Calculated properties

Ba1 Ca1 O6 Sn2 [P4/mmm] by rigid-ion Morse (force field) -> bulk modulus B0 156 GPa
cubic boron arsenide [F-43m] by PBE+D3 -> bulk modulus B0 135 GPa; vs measured: bulk modulus = 148 GPa (zinc blende)
ordered HgSe0.8Te0.2 [I-4m2] by Stillinger-Weber (force field) -> bulk modulus B0 49 GPa
delta′-niobium mononitride [P63/mmc], started as P63/mmc by PET-MAD-S 1.6 (machine-learned potential) -> bulk modulus B0 238 GPa; vs measured: NbN (hexagonal epsilon, P63/mmc): bulk modulus = 373 GPa (ceramic, 300 K, ultrasonic measurements)